Calculated properties

Compound, Space group, observed, Functional, Volume per atom [Å³ per atom]
Li1 Pt2 Zn1, I4/mmm, -, r2SCAN, 13.3
C2 Cs1 La1 N4, C2, -, r2SCAN, 19.6
Hf1 O6 Rb2 U1, P4/mmm, -, r2SCAN, 15.0
Rh1 Si1 Th1, I41md, -, r2SCAN, 20.9
strontium fluoroberyllate, P21/c, -, r2SCAN, 12.7
Bi1 Cu1 O8 W2, P-1, Bi1 Cu1 O8 W2 (P1): volume = 13.12 Å³/atom (diffraction), HSE06, 13.5
Be1 Cl4 Cu2, I-42m, -, r2SCAN, 20.1
Br5 Li4 Sc1 Te1, C2/m, -, HSE06, 24.8
Na1 Se3 Y1 Zn1, R3m, -, r2SCAN+rVV10, 24.4
Nb1 Ni6 Sc1, Pmm2, -, r2SCAN, 12.3
Au2 Ca2 O8 Sr3, Fmmm, -, r2SCAN, 14.3
cesium bromate, R3m, -, r2SCAN, 20.2
copper mercury iodide, I-4, Cu2HgI4 (I-42m): volume = 32.45 Å³/atom (diffraction), r2SCAN+D4, 32.8
As4 Bi2 Cs3 Rh6, I4/mmm, -, r2SCAN, 25.8
Al2 Ge2 Sr3, Immm, -, r2SCAN, 28.3
Al1 O3 Sb1, R-3, -, r2SCAN, 14.9